DFT results

Be3Al2Si6O18 beryl / PBE / V/N 12 Å^3/atom; vs experiment: volume 11.63 Å³/atom (diffraction)
olivine-type Cd2GeO4 in Pnma, No. 62 / PBE+D3 / V/N 14 Å^3/atom; vs experiment: volume 13.54 Å³/atom (diffraction)
C15 LaRh2 / r2SCAN0 / V/N 18 Å^3/atom; vs experiment: volume 18.63 Å³/atom (diffraction)
hexagonal YSi2 / r²SCAN / V/N 19 Å^3/atom; vs experiment: volume 17.71 Å³/atom (diffraction)
CoSb3 in Im-3, No. 204 / OFR2 / V/N 23 Å^3/atom; vs experiment: volume 23.05 Å³/atom (diffraction)
calcite-type CoCO3 / BLYP / V/N 10 Å^3/atom; vs experiment: volume 9.37 Å³/atom (diffraction)
Sr2Nb2O7 in Cmc21 / LDA / V/N 13 Å^3/atom; vs experiment: volume 13.58 Å³/atom (diffraction)
tetragonal PbWO4 / vdW-DF3-opt2 / V/N 15 Å^3/atom; vs experiment: volume 14.87 Å³/atom (1 K, diffraction)
Cd12Ge17B8O58 in P-4, No. 81 / BLYP / V/N 12 Å^3/atom; vs experiment: volume 11.02 Å³/atom (293 K, diffraction)
Ti4O7 in P-1, No. 2 / HSE06 / V/N 11 Å^3/atom; vs experiment: volume 10.57 Å³/atom (diffraction)
CsBi3Se5 in Pnma / PBE / V/N 34 Å^3/atom; vs experiment: volume 32.86 Å³/atom (293 K, diffraction)
spinel CdCr2Se4 in Fd-3m / LDA / V/N 21 Å^3/atom; vs experiment: volume 22.12 Å³/atom (diffraction)